PBEsol gives F<sub>3</sub>Li<sub>2</sub>Na (Immm, No. 71) (at p = 3 GPa) a maximum first-shell bond length around sodium of 2.199 angstrom and a volume change of -4.405 %.
LAK gives O<sub>2</sub>SeY<sub>2</sub> (P-3m1, No. 164) (+1% strain applied along the [0001] axis) a theoretical band gap of 2.72 eV.
PBE+SOC predicts that NbSi<sub>4</sub>Ti<sub>2</sub>V (Pmmm, No. 47) (ε<sub>biax</sub> = -1.5% in the (001) plane) has a theoretical band gap of 0.00 eV.
HSE06@PBE predicts that K2LaLuS4 (C2/m) has a theoretical band gap of 3.42 eV.
PBE predicts that Cd<sub>3</sub>Ga<sub>2</sub>O<sub>8</sub>Sn (Cm, No. 8) (ε<sub>biax</sub> = +2% in the (100) plane) (remark: doubtful) has a direction-averaged hole mass m<sub>h</sub> (harmonic mean) of 5.491 m_e.
PBE predicts that CoOPdS (R3m, No. 160) (+2% equibiaxial strain in (11-20), other strain components zero) has a Fermi-surface average of v<sub>F</sub> of 2.427 10⁵ m/s, an energy relative to the unstrained structure of 12.87 meV per atom and a mean in-plane stress (negative in compression) of 7.295 GPa.
PBE predicts that HgSe (P6<sub>3</sub>/mmc, No. 194) has a theoretical band gap of 0.00 eV. When HgSe (F-43m) is measured, the band gap is 0.0 eV (zero-gap material).
PBE predicts that thortveitite-type As<sub>2</sub>Mg<sub>2</sub>O<sub>7</sub> (ε<sub>biax</sub> = -2% in the (001) plane) has a lattice parameter a of 6.482 angstrom, a unit-cell parameter b of 8.502 angstrom, a cell length c of 4.909 angstrom, a theoretical density of 3.899 g cm⁻³, an average nearest-neighbor distance ⟨d<sub>NN</sub>⟩ of 1.772 angstrom and a smallest first-neighbour distance of magnesium of 2.048 angstrom. Measurements on As2Mg2O7 (C2/m) find a = 6.567, b = 8.524, c = 4.739 Å (X-ray diffraction, on the paper's own axes). Measurements on unstrained As2Mg2O7 (thortveitite type, C2/m) find a density of 4.004 g/cm³ (X-ray density).
PET-OMat-S (machine-learned potential) predicts that Ag<sub>2</sub>AlCo (P3m1, No. 156) has a lowest zone-center optical phonon frequency (negative if imaginary) of 54.32 cm⁻¹.
PBEsol predicts that cubic perovskite Br<sub>3</sub>CaCs (Pm-3m, No. 221) has a volume of 36.0 Å3/atom.
PBE predicts that a two-dimensional (2D) nanosheet of AsB has an electron affinity χ of 4.10 eV.
PBEsol predicts that a two-dimensional (2D) nanosheet of O<sub>6</sub>ReW (strained -0.5% along both in-plane axes) has a separation of the outermost nuclei along the surface normal of 6.266 angstrom and a maximum first-shell bond length around oxygen of 1.954 angstrom.